DFT results

* Sn2Ta2O7 (I-42d): HSE06 hybrid DFT calculated minimum direct band gap 2.34 eV, calculated SOC-corrected band gap 2.16 eV, volumetric mass density 7.86 g cm⁻³, decomposition energy (negative if stable) 132 meV atom⁻¹; vs measured: Sn2Ta2O7 (sukulaite, Fd-3m): density 8.33 g/cm³ (synthetic)
* Ba3Si6O12N2 (P-3): HSE06 hybrid DFT calculated minimum direct band gap 6.61 eV
* MgNb2O6 (P-31m): HSE06 hybrid DFT calculated minimum direct band gap 4.72 eV, calculated SOC-corrected band gap 4.58 eV; vs measured: MgNb2O6 (Pbcn): optical gap 4.2 eV (single crystal, 15 K, optical absorption edge)
* YCu2ScSe4 (P3m1): HSE06 hybrid DFT calculated minimum direct band gap 2.31 eV, calculated SOC-corrected band gap 1.74 eV, volumetric mass density 5.36 g cm⁻³, decomposition energy (negative if stable) 18 meV atom⁻¹
* Na3NbO4 (C2/m): HSE06 hybrid DFT calculated minimum direct band gap 5.65 eV
* Ga2TiO5 (Pnma): HSE06 hybrid DFT calculated minimum direct band gap 3.04 eV
* Cd3I5 (P-3m1): HSE06 hybrid DFT calculated minimum direct band gap 2.91 eV
* Na2(BH4)Cl (I41/a): HSE06 hybrid DFT calculated minimum direct band gap 7.48 eV
* InBrCl2 (Fddd): HSE06 hybrid DFT calculated minimum direct band gap 4.15 eV, calculated SOC-corrected band gap 4.10 eV
* CuMgZn2AlSe2S3 (C2221): HSE06 hybrid DFT calculated minimum direct band gap 2.83 eV, volumetric mass density 3.91 g cm⁻³, decomposition energy (negative if stable) 28 meV atom⁻¹
* Li5MgNbN4 (Pmmn): HSE06 hybrid DFT calculated minimum direct band gap 4.13 eV
* NbTcTe (F-43m): HSE06 hybrid DFT calculated minimum direct band gap 1.54 eV, calculated SOC-corrected band gap 0.58 eV
* MgTe (F-43m): r2SCAN+rVV10 calculated minimum direct band gap 3.10 eV; vs measured: band gap 3.6 eV
* 10H-SiC (P3m1): HSE06+D3 calculated minimum direct band gap 4.58 eV, volumetric mass density 3.31 g cm⁻³, decomposition energy (negative if stable) -351 meV atom⁻¹; vs measured: SiC (3C, F-43m): smallest direct gap 6.0 eV (298 K); SiC (alpha, P63mc): density 3.15 g/cm³ (single crystal, whisker, from specific gravity)
* Ga2S3 (R3m): HSE06 hybrid DFT calculated minimum direct band gap 2.88 eV; vs measured: Ga2S3 (Cc): band gap 3.4 eV
* LiCuMgSnS4 (I-4): HSE06+D3 calculated minimum direct band gap 2.48 eV, calculated SOC-corrected band gap 2.48 eV, volumetric mass density 3.48 g cm⁻³, decomposition energy (negative if stable) 34 meV atom⁻¹
* Lu2WO6 (P2/c), no spin: HSE06 hybrid DFT calculated minimum direct band gap 4.81 eV, volumetric mass density 9.70 g cm⁻³
* Ag2CdSnTe3S (Cm): HSE06 hybrid DFT calculated minimum direct band gap 0.66 eV
* SnGe4Si3 (P-43m): HSE06 hybrid DFT calculated minimum direct band gap 0.79 eV, calculated SOC-corrected band gap 0.68 eV, volumetric mass density 4.45 g cm⁻³, decomposition energy (negative if stable) 63 meV atom⁻¹
* CuBe2InSe4 (I-4): HSE06 hybrid DFT calculated minimum direct band gap 2.11 eV, volumetric mass density 5.18 g cm⁻³, decomposition energy (negative if stable) 23 meV atom⁻¹
* Y4HfNb2O12 (C2/m): HSE06 hybrid DFT calculated minimum direct band gap 2.23 eV, calculated SOC-corrected band gap 2.19 eV
* AlV3Mo6S18 (P63/mmc): HSE06 hybrid DFT calculated minimum direct band gap 0.89 eV
* YAlO3 perovskite: HSE06 hybrid DFT calculated minimum direct band gap 7.45 eV, calculated SOC-corrected band gap 7.42 eV, volumetric mass density 5.37 g cm⁻³, decomposition energy (negative if stable) 7 meV atom⁻¹; vs measured: density 5.35 g/cm³ (orthorhombic perovskite)
* La5YO8(NO3)2 (Cmmm): r2SCAN meta-GGA calculated minimum direct band gap 2.05 eV